Computed values

* Pd3La3Ge, (010)-oriented slab, thickness: approx. 9 Å, indexing: ordered cell: PBEsol density of states within about 0.2 eV of the Fermi level 0.715 states/eV per atom
* HP2-SiS2 (space group P21/c), C substituting for S (site 3 of 6), 1 in 24: MS1 net spin moment of the cell 2.001 μB, largest spin moment on one atom 0.814 μB
* CrSc2SbO8 (space group Cmmm), neutral Sb_Sc defect, 24-atom host supercell: r2SCAN mean outward shift of the defect site's first shell of neighbours -0.098 Å, largest shift of a host atom 0.160 Å
* SnI2 (stannous iodide) (space group C2/m), two-dimensional crystal, number of layers: 1: HSE06 ionization potential 6.30 eV [measured: SnI2 (C2/m): ionisation energy 5.64 eV (film, UPS)]
* Mo8V3 (space group C2/m): r2SCAN+SOC formation energy -0.11 eV per atom
* In7NP6 (space group Imm2), neutral V_P defect (site 3 of 3), 28-atom cell, μi = μi(pure element): r2SCAN+D3(BJ) formation energy 2.45 eV
* Hg4CdS2Se3(100) surface (space group Imm2), slab thickness = 8.5 Å: PET-OMat-S+D3(BJ) (machine-learned potential) surface energy 0.33 J/m²
* Pd6CuAs (space group I4/mmm), (100) surface, 6.1 Å film: r2SCAN surface energy 1.39 J/m²
* Sn2Pb3SeTe4(110) surface (space group I4/mmm), slab thickness = 9.5 Å: LDA ionization potential 4.46 eV
* Ni4Fe5Mn (space group P4/mmm): MEAM (force field) elastic constant C44 77.46 GPa, Poisson's ratio (Hill average) 0.340
* Be2SeTe (space group I-42d), P_Te defect, 1 out of 16: PBEsol substitution energy 1.10 eV
* La6NO5 (space group C2/m), (010) surface, 10.9 Å film: r2SCAN+rVV10 surface energy 1.49 J/m²
* ErAuCu4 (space group F-43m), Hf substituting for Er, 1 in 4: PBEsol lattice constant a 6.966 Å, mean distance from the doped site to its 16 nearest neighbours 2.882 Å, change in volume per atom -1.566 %
* Co2Ta (space group Fd-3m), Cr_Co defect, 1 out of 16: PBEsol (remark: doubtful) net spin moment of the cell 1.304 μB, largest spin moment on one atom 0.126 μB
* SnCo2Mn (space group P4/mmm), neutral Sn_Mn defect, 32-atom cell, μi = μi(pure element): r2SCAN formation energy 0.81 eV
* BaRh2Ge2 (space group I4/mmm), (101) surface, 3.9 Å film: PBEsol work function 4.34 eV
* Si2GeSn (space group R3m), neutral V_Ge defect (site 1 of 2), 32-atom cell, μi = μi(pure element): HSE06 (remark: doubtful: it includes the strain energy of another functional's geometry) formation energy 2.16 eV
* Al2CuNi(11-20) surface (space group R3m), slab thickness = 5.5 Å: SOGGA (remark: doubtful) density of states within about 0.2 eV of the Fermi level 0.691 states/eV per atom
* SrLaCo (space group Cmcm), (100) surface, 3.9 Å film: PBEsol+DMFT (remark: doubtful: a label or description may not fit the structure that was computed) mass enhancement of the quasiparticles 1.113
* CoSnMgF6(11-20) surface (space group P312), slab thickness = 5.3 Å: HSE06 electron affinity 2.46 eV
* Zn5Sr (space group P6/mmm): HSE06 density of states within about 0.4 eV of the Fermi level 0.326 states/eV per atom
* CaSrRb2As2 (space group P-4m2), neutral Rb_Sr defect, 24-atom host supercell: r2SCAN mean outward shift of the defect site's first shell of neighbours 0.172 Å, largest shift of a host atom 0.173 Å
* Pt2YGe (space group P6_3/mmc), neutral Pt_Ge defect, 32-atom host supercell: r2SCAN density of states within about 0.4 eV of the Fermi level 0.424 states/eV per atom
* PdAu3In (space group Cmcm): r2SCAN+SOC density of states within about 0.2 eV of the Fermi level 0.310 states/eV per atom
* C49 titanium disilicide(110) surface (space group Cmcm), slab thickness = 17.0 Å: PBEsol surface energy 2.10 J/m²
* Al2InNAs2 (space group I-4m2), neutral As_i defect, 30-atom cell, μi = μi(pure element): HSE06 (remark: doubtful: it includes the strain energy of another functional's geometry) formation energy 0.07 eV
* NiYLa2 (space group Pnma): LDA (remark: doubtful: it includes the strain energy of another functional's geometry) formation energy -0.13 eV per atom
* Ni3Co(10-10) surface (space group R-3m), slab thickness = 6.4 Å: PBEsol net magnetic moment 0.96 μB per atom
* Ni5CoMnFe5 (space group Cm): HSE06 (remark: doubtful: it includes the strain energy of another functional's geometry) energy of mixing from Fe5Co2Ni5 and Fe5Mn2Ni5 in the C2/m structure -45.07 meV/atom
* InCuHf2 (space group I4/mmm): r2SCAN density of states within about 0.2 eV of the Fermi level 0.627 states/eV per atom
* AuPt2Ba6 (space group P-31m), La_Ba defect, 1 out of 18: r2SCAN lattice constant a 8.015 Å, lattice constant c 7.630 Å, mean distance from the doped site to its 3 nearest neighbours 2.894 Å, change in volume per atom -1.151 %
* SnV6Ge (space group Pm-3), neutral Vac_Ge defect, 32-atom cell, μi = μi(pure element): PET-OMAD-S (machine-learned potential) formation energy 4.67 eV